Computed values

tetragonal CaSnTe2 (calcium tin telluride) (P4/mmm) by HSE -> computed band gap 0.51 eV
cubic Ba2BiGaO6 (barium bismuth gallium oxide) (Fm-3m) by HSE -> computed band gap 0.31 eV
rhombohedral CoNiSi2 (cobalt nickel silicide) (R3), arsenic dissolved at low concentration by r²SCAN -> enthalpy of solution of As 1.38 eV, As dissolution enthalpy under solute-saturated conditions 1.55 eV, change in supercell volume due to one As atom 4.1 Å^3, ΔH_sol(saturation) − ΔH_sol(elemental reference) 0.17 eV
orthorhombic ScZr3Si5Sb (Cmcm) by r²SCAN -> ρ_calc 5.29 g cm⁻³, ΔE vs. competing phases 64 meV per atom, cohesive energy 5.45 eV per atom, D(E_F) 0.36 per eV per atom
cubic HgF2 (mercury fluoride) (Fm-3m) by r2SCAN+rVV10 -> B_0 111 GPa; vs lab value: bulk modulus = 94.4 GPa (powder, high-pressure X-ray diffraction)
δ-Ni2Si by r²SCAN -> B_0 215 GPa; vs lab value: bulk modulus = 147 GPa (Pbnm, third-order Birch-Murnaghan fit to 75 GPa, X-ray diffraction)
rhombohedral NaSnP (sodium tin phosphide) (R3m) by r2SCAN+rVV10 -> formation enthalpy -0.38 eV per atom
Ba2PbWO6 (C2/m) by HSEsol -> net magnetization 0.00 Bohr magnetons per atom
CaTe2O7 (Imma) by HSE -> computed band gap 2.49 eV
trigonal ordered In0.5Ga0.5Te (P-3m1) by the study of doping limits (r2SCAN+rVV10, against HSE06's band edges) -> lowest Fermi level attainable by p-type doping, referenced to the VBM -0.66 eV, E_CBM − E_pin for n-type doping -0.37 eV
GaAlSb2 (R3m) by r²SCAN -> elastic shear modulus 33 GPa, modulus of elasticity in tension 83 GPa
CsLa3SnTe3 (P21/m), (102) surface by r²SCAN -> surface energy σ 0.43 J/m^2
cubic SmN (samarium nitride) (Fm-3m), (100) surface by r²SCAN -> surface energy σ 0.97 J/m^2
Ba2TiO4 (I4/mmm) by r²SCAN -> formation enthalpy -3.27 eV per atom; vs lab value: Ba2TiO4 (P21/c): formation enthalpy = -2243 kJ/mol
rhombohedral Dy31SbO48 (R3) by HSE (remark: 4f levels left out) -> computed band gap 3.86 eV
trigonal TaV2C2As2 (P-3m1) by GGA-PBEsol -> computed band gap 0.00 eV
orthorhombic LiC5 (lithium carbide) (Cmmm), (001) surface by r²SCAN -> workfunction 2.52 eV
triclinic Zn3Ta4O13 (zinc tantalum oxide) (P-1) by r²SCAN -> formation enthalpy -2.64 eV per atom
trigonal CuNi2CoTe8 (copper nickel cobalt telluride) (P-3m1) by r2SCAN+rVV10 -> volume 22.7 Å3/atom
tetragonal KY2Au4 intermetallic (I4/mmm) by r²SCAN -> B_0 48 GPa
tetragonal SrGa2Te4 (strontium gallium telluride) (I422) by r2SCAN+rVV10 -> volume 32.6 Å3/atom; vs lab value: SrGa2Te4 (Cccm): volume = 32.54 Å³/atom (diffraction)
cubic LiYF4 (lithium yttrium fluoride) (I-43d) by r²SCAN -> computed direct gap E_g^dir 8.44 eV; vs lab value: LiYF4 (I41/a): band gap = 10.48 eV
hP16-WB3(10-12) (P6_3/mmc) by r²SCAN -> surface energy σ 3.23 J/m^2
monoclinic MoSi2O7 (P2/c) by r2SCAN+U+rVV10 -> volume 12.1 Å3/atom